Simulation summary

According to PBE+U, BiMnNi2O6 [R3] has a length of lattice vector a of 5.260 Å and a c-axis lattice parameter of 14.17 Å.

According to PBE, TaPb2LaO6 [R-3, No. 148] (under +1.2% shear between [11-20] and [0001]) has an E_strain of 0.333 meV per atom and a shearing stress of 0.562 GPa.

At the rigid-ion Morse (force field) level, ZnMgO2 [P3m1, No. 156] (uniaxially strained by -1.5% along [11-20]) shows an average volume per atom of 12 A^3/atom.

According to LDA, Hg2CdSTe2 [P3m1, No. 156] has a c44 of 12.22 GPa, a Hill-averaged Poisson ratio of 0.369, a longitudinal acoustic velocity (polycrystalline average) of 3.074 km s⁻¹, a polycrystalline transverse sound velocity of 1.399 km s⁻¹ and a Debye temperature from elastic wave velocities of 150.2 K.

According to PBEsol, Li3Ag [Fm-3m] (+2.4% biaxial strain in the (001) plane, other dimensions held) has an average nearest-neighbor distance of 2.802 Å, a shortest center-to-vertex distance in the Ag coordination polyhedron of 2.802 Å and a longest Ag–X distance (X = first-shell neighbor) of 2.802 Å.

At the PBE level, PbHfBa2O6 [P4/mmm, No. 123] shows a calculated energy band gap of 0.6 eV.

At the PBE level, InSc2Y3N6 [Pm, No. 6] (remark: doubtful: it includes the strain energy of another functional's geometry) shows a formation energy from the elements of -1.6 eV atom⁻¹.

At the r2SCAN level, PtNi3CuAl3 [P4mm] (remark: doubtful: it includes the strain energy of another functional's geometry) shows a formation energy from the elements of -0.6 eV atom⁻¹.

At the PET-OMat-S (machine-learned potential) level, PdMn [P4/mmm] (remark: doubtful: it relaxed to a cell whose proportions differ from the given one's by over 8%) shows an average volume per atom of 15 A^3/atom. In experiments on PdMn (P4/mmm), the volume is 14.84 Å³/atom (diffraction).

At the PBEsol level, Pt2GeSi [Pmc2_1, No. 26] (uniaxially strained by +1.2% along [001]) shows an average volume per atom of 16 A^3/atom.

According to PBE, Co3IrSi8 [Cmmm] (at 4 GPa) has a DOS near EF (about ±0.4 eV) of 0.336 states/eV per atom.

At the SevenNet-0 (machine-learned potential) level, ScInO3 [C2/m, No. 12] shows an average volume per atom of 13 A^3/atom.

According to PBE, WC-type VC ((0001) plane strained biaxially by +2%) has a DOS near EF (about ±0.2 eV) of 0.762 states/eV per atom, a Fermi-surface average of vF of 2.617 10⁵ m/s, a spin polarization P close to the Fermi level of -3.94 % and a largest local magnetic moment (spin contribution) of 0.494 μB.

At the r2SCAN level, NiK2P2O7 [P2_12_12, No. 18] shows a calculated lowest unoccupied minus highest occupied band energy on the Brillouin-zone sampling grid (can exceed the band gap, 0 if smaller than 0.1 eV) of 2.31 eV.

At the PBEsol level, Cd2MgS3 [P3m1, No. 156] shows a formation energy from the elements of -0.9 eV atom⁻¹.

At the PBE level, FeCoNi2 [Pmma] (+0.8% biaxial strain in the (001) plane) shows a DOS near EF (about ±0.2 eV) of 0.704 states/eV per atom, a spin polarization P close to the Fermi level of -52.83 % and a largest local magnetic moment (spin contribution) of 2.739 μB.

At the PBEsol level, SnK2F6 [P-3, No. 147] shows an average volume per atom of 16 A^3/atom.

According to rev-vdW-DF2, CrVTe4 [P2/m] has a DOS near EF (about ±0.2 eV) of 0.741 states/eV per atom, a spin polarization P close to the Fermi level of 67.90 % and a largest local magnetic moment (spin contribution) of 2.684 μB.

According to HSE06, Al2In2As2SbP [Pm, No. 6] ((100) plane strained biaxially by -2%) has a calculated Eg^dir of 1.058 eV.

At the PBEsol level, GeSn2N4 [P2_1/m, No. 11] (uniaxially strained by +1% along [001]) shows an average volume per atom of 15 A^3/atom.

According to PBE+D3(BJ), Ga4P3Sb [Amm2, No. 38] has a calculated energy band gap of 0.0 eV.

According to PBE+U, GaRu6GdGe5 [P6mm, No. 183] has a length of lattice vector a of 5.475 Å and a c-axis lattice parameter of 8.035 Å.

At the HSE06 level, Hg3CdMg2O6 [R3, No. 146] shows a calculated Eg^dir of 0.726 eV.

According to PBE, Ge3Si3N8 [P-6] (+1.5% biaxial strain in the (0001) plane, other dimensions held) has an average nearest-neighbor distance of 1.791 Å, a shortest center-to-vertex distance in the N coordination polyhedron of 1.761 Å and a longest N–X distance (X = first-shell neighbor) of 1.892 Å.

At the PBEsol level, MnSeTe [P2_1/c, No. 14] shows a length of lattice vector a of 6.112 Å, a b of 6.163 Å, a c-axis lattice parameter of 6.236 Å, a calculated density of 7.415 g/cc, an average nearest-neighbor distance of 2.469 Å and a β (conventional cell) of 94.25 deg.

At the MACE-MPA-0+D3(BJ) (machine-learned potential) level, Zn2SnMgO4 [P-42m, No. 111] (uniaxially strained by +1.6% along [001]) shows an average volume per atom of 14 A^3/atom.

According to revPBE, a sheet of Nb2Se3S (remark: doubtful) has an E_vac − EF of 5.6 eV.

According to PBEsol, Cd5SSe2Te2 [R3m, No. 160] has a calculated density of 5.629 g/cc, an average nearest-neighbor distance of 2.649 Å, a length of lattice vector a of 4.378 Å, a c-axis lattice parameter of 53.69 Å and an average Cd-site bond length (4 nearest neighbors) of 2.686 Å.

According to PBEsol, a sheet of As2SeS2 has an electron affinity of 3.8 eV.

According to PBE, Ti6CN5 [P2/m, No. 10] ((001) plane strained biaxially by +1.6%) has a DOS near EF (about ±0.4 eV) of 0.387 states/eV per atom.

According to HSE06@PBE, a sheet of Ga3Al5Te4Se4 (biaxial in-plane strain ε = +0.8%) has a calculated Eg^dir of 1.997 eV.

At the PBE level, cubic perovskite HgCsCl3 (+1.5% strain along [110], no Poisson relaxation) (remark: without LO-TO splitting) shows a top zone-centre optical mode of 187 cm⁻¹.